Compound, Symmetry, Method, Mean atomic volume [Å³ per atom], experimental value
BeZn2SSe2, "Imm2, #44", r²SCAN, 20, -
alpha-CaF2, -, r²SCAN+D4, 13, "volume 13.50 Å³/atom (100 K, diffraction)"
SrLaAu3, Cmcm, PBEsol, 26, -
MgLuNO, "P4/mmm, #123", HSE06, 12, -